[Stillinger-Weber (force field)] Zn4S3Te [Cm], -2% biaxial strain in the (001) plane: volume = 21.8 Å³ per atom
[DFT-PBE] platinum palladium silicide (PtPdSi2) [Cc], +3% biaxial strain in the (010) plane, other dimensions held: mean distance to the nearest neighbour = 2.470 Å, shortest distance from Si to its first shell of neighbours = 2.445 Å, longest distance from Si to its first shell of neighbours = 3.003 Å
[DFT-PBE] intermetallic PdNi3 [Cmmm], +0.5% uniaxial strain along [001]: longest distance from Ni to its first shell of neighbours = 2.633 Å, mean transverse strain = -0.161 %
[BLYP] yttrium scandium arsenide (YSc2As3) [P4/mmm]: density of states within about 0.4 eV of the Fermi level = 0.121 states/eV per atom
[DFT (LDA)] cadmium zinc sulfide (CdZn2S3) [P3m1], on the lattice of MgZn2S3: calculated band gap = 1.37 eV
[DFT-PBEsol] intermetallic CoCu [P-6m2]: volume = 10.9 Å³ per atom
[DFT-PBE] platinum cobalt boride (PtCoB2) [I-4m2]: density = 12.17 g/cm³, mean distance to the nearest neighbour = 1.997 Å, lattice constant a = 3.166 Å, lattice constant c = 15.00 Å, mean distance from the Pt site to its 7 nearest neighbours = 2.351 Å
[DFT-r2SCAN] intermetallic WNi [P4/mmm], +1.6% biaxial strain in the (001) plane (remark: without LO-TO splitting): top optical phonon = 211 cm⁻¹
[optB88-vdW] trigonal Te [P3_121]: lowest optical phonon at the zone centre (negative if imaginary) = 87.86 cm⁻¹
[DFT-PBE] lithium hafnium oxide (Li2Hf2O5) [P4/mmm] (remark: doubtful): hole mass (harmonic mean over directions) = 1.727 m_e
[DFT-r2SCAN] NbTi2W3N6 [P3m1], at 5 GPa: lattice constant a = 2.856 Å, lattice constant c = 16.88 Å, density = 11.47 g/cm³, mean distance to the nearest neighbour = 2.155 Å, shortest distance from Ti to its first shell of neighbours = 2.117 Å, longest distance from Ti to its first shell of neighbours = 2.120 Å
[DFT (LDA)] zinc-blende GaN [F-43m], +2.25% uniaxial strain along [001], other dimensions held: mean electron mass = 0.13 electron masses [measured: unstrained GaN (zincblende, F-43m): electron mass 0.15 m_e]
[DFT-PBE] potassium chromium hydride (KCrH3) [Pm-3m] (remark: doubtful): density of states within about 0.2 eV of the Fermi level = 0.121 states/eV per atom, spin polarisation near the Fermi level = 99.56 %
[DFT-PBE] MgZn3Sb2S [P4/mmm]: lowest optical phonon at the zone centre (negative if imaginary) = -139.3 cm⁻¹
[DFT-PBE] zinc-blende HfN: volume = 14.6 Å³ per atom [measured: HfN (Fm-3m): volume 11.53 Å³/atom (diffraction)]
[DFT-r2SCAN] stishovite (SiO2) [P4_2/mnm] (remark: without LO-TO splitting): top optical phonon = 957 cm⁻¹ [measured: highest zone-centre phonon 967 cm⁻¹ (rutile (stishovite), Raman scattering)]